Computed values

Hg2S6TiV2 (C2/m)
functional: r2SCAN+rVV10
volume: 22.0 Å³/atom

CdCr4CuS8 (F-43m)
functional: r²SCAN
volume: 18.2 Å³/atom

Rb4CaCd3F12 (Im-3m)
functional: r²SCAN
volume: 17.3 Å³/atom

CeMn2O5Ra (P4/mmm)
functional: r2SCAN+U
volume: 14.0 Å³/atom

ordered Mg1.5Zn0.5Pt (Cmmm)
functional: r²SCAN
volume: 16.0 Å³/atom

MgTe4Tl2U (P2/m)
functional: r2SCAN+rVV10
volume: 33.2 Å³/atom

AlHfTi4 (Cmmm)
functional: r²SCAN
volume: 17.7 Å³/atom

Li8O11Ti4 (P1)
functional: r2SCAN+U
volume: 9.3 Å³/atom

Cu3O6Rh (R3)
functional: r²SCAN
volume: 9.7 Å³/atom

AgMnZn (P4/nmm)
functional: r²SCAN
volume: 15.3 Å³/atom

GePd4Sn3Sr2 (P-4m2)
functional: r²SCAN
volume: 22.5 Å³/atom

Al12Fe4Mg5Si6Y5 (P4/mmm)
functional: r²SCAN
volume: 17.6 Å³/atom
experimental value: volume = 17.44 Å³/atom (296 K, diffraction)

Br6Hg3Rb2U (C2/m)
functional: r2SCAN+rVV10
volume: 38.1 Å³/atom

NbRh (Pmma)
functional: r²SCAN
volume: 15.7 Å³/atom
experimental value: volume = 15.25 Å³/atom (diffraction)

PdTi8Zn3 (P4/mmm)
functional: r²SCAN
volume: 16.0 Å³/atom

As2CsNaPd (Cmcm)
functional: r2SCAN+rVV10
volume: 26.6 Å³/atom